First-principles data

With SOGGA11, we obtain for Zr$_{4}$Mo$_{4}$Al$_{3}$Ga (Amm2) an E$_{f}$ of -0.3 eV per atom. With OFR2, we obtain for HfZr$_{3}$Ga$_{4}$Sb$_{4}$ (I4mm) an E$_{f}$ of -0.5 eV per atom. With rev-vdW-DF2, we obtain for TaNi6Cd (P4/mmm) an E$_{f}$ of -0.2 eV per atom. As measured, Cu2GeSe3 (Cc) has a formation enthalpy of -170 kJ/mol (at 298 K, by electromotive force measurements). Calculations on Cu2GeSe3 (P31m) with revTPSS (remark: doubtful: it includes the strain energy of another functional's geometry) yield an E$_{f}$ of -0.1 eV per atom. With OFR2, we obtain for La$_{2}$AuAl$_{7}$ (P$\bar{4}$m2) an E$_{f}$ of -0.5 eV per atom. Calculations on CaZnP (C2/m) with PET-MAD-S 1.6+D3(BJ) (machine-learned potential) yield an E$_{f}$ of -0.9 eV per atom. Calculations on KRbLaSbSe$_{4}$ (P2/m) with DFT-r2SCAN yield an E$_{f}$ of -1.4 eV per atom. Calculations on Al$_{4}$GaN$_{5}$ (Immm) with OFR2 yield an E$_{f}$ of -1.2 eV per atom. With DFT-PBEsol, we obtain for CuMgZnAlTe4 (I-4) an E$_{f}$ of -0.4 eV per atom. Calculations on Cu$_{2}$Hg$_{2}$Ga$_{2}$TeS$_{5}$ (P1) with DFT-PBEsol yield an E$_{f}$ of -0.4 eV per atom. With rSCAN, we obtain for Al$_{3}$BN$_{2}$P$_{2}$ (Pm) (remark: doubtful: it includes the strain energy of another functional's geometry) an E$_{f}$ of -0.8 eV per atom. With AM05, we obtain for Zn$_{3}$SeTe$_{2}$ (P6$_{3}$mc) (remark: doubtful: it includes the strain energy of another functional's geometry) an E$_{f}$ of -0.3 eV per atom. With MS0, we obtain for TiWGeSi$_{3}$ (C2) an E$_{f}$ of -0.2 eV per atom. With DFT (LDA), we obtain for KRbLaBiSe4 (P2/m) (remark: doubtful: it includes the strain energy of another functional's geometry) an E$_{f}$ of -1.3 eV per atom. Calculations on PdIn$_{2}$ (P4/nmm) with mBEEF (remark: doubtful: it includes the strain energy of another functional's geometry) yield an E$_{f}$ of -0.3 eV per atom. Calculations on Ba$_{2}$SrCd$_{2}$ (P$\bar{3}$m1) with DFT (LDA) yield an E$_{f}$ of -0.1 eV per atom. Calculations on Y2CuZnP2O2 (P-4m2) with r2SCAN+rVV10 yield an E$_{f}$ of -2.0 eV per atom. With r2SCAN+D3(BJ), we obtain for AgHg$_{2}$InS$_{4}$ (I$\bar{4}$2m) an E$_{f}$ of -0.4 eV per atom. Calculations on Y$_{2}$Sc$_{2}$CSb$_{2}$ (I4/mmm) with DFT (LDA) yield an E$_{f}$ of -1.1 eV per atom. Calculations on EuB$_{2}$ (I4/mmm) with DFT-HSE06 (remark: not the ground state) yield an E$_{f}$ of 1.0 eV per atom. With DFT-HSE06, we obtain for Hf3ZrN4Se2 (Cm) an E$_{f}$ of -1.8 eV per atom. With DFT-HSE06, we obtain for Ta$_{2}$W$_{2}$Al (I4/mmm) an E$_{f}$ of -0.1 eV per atom. Calculations on Ta$_{2}$V$_{3}$Re (R$\bar{3}$m) with DFT-r2SCAN yield an E$_{f}$ of -0.3 eV per atom. Calculations on Zr$_{2}$VMo (R$\bar{3}$m) with rev-vdW-DF2 (remark: doubtful: it includes the strain energy of another functional's geometry) yield an E$_{f}$ of 0.1 eV per atom. Calculations on Hf$_{2}$Au$_{3}$Rh (P4mm) with DFT-PBEsol yield an E$_{f}$ of -0.7 eV per atom. With DFT-HSE06, we obtain for Y$_{3}$Ir$_{2}$Au (P4/mmm) an E$_{f}$ of -0.9 eV per atom. With DFT-HSE06, we obtain for InCdBiBr$_{4}$Cl$_{2}$ (C2) an E$_{f}$ of -1.0 eV per atom. With DFT-PBEsol, we obtain for Ga$_{3}$B$_{2}$As$_{4}$Sb (Cm) an E$_{f}$ of 0.0 eV per atom. Calculations on Mg4ZnSe5 (R3m) with DFT (LDA) yield an E$_{f}$ of -1.1 eV per atom. Calculations on MgSnSbBi (R3m) with DFT (LDA) yield an E$_{f}$ of 0.0 eV per atom. Calculations on ScZn$_{3}$ (P6$_{3}$/mmc) with BLYP (remark: doubtful: it includes the strain energy of another functional's geometry) yield an E$_{f}$ of -0.3 eV per atom. Calculations on Rh$_{4}$Zn$_{3}$Al (I4/mmm) with optPBE-vdW yield an E$_{f}$ of -0.6 eV per atom.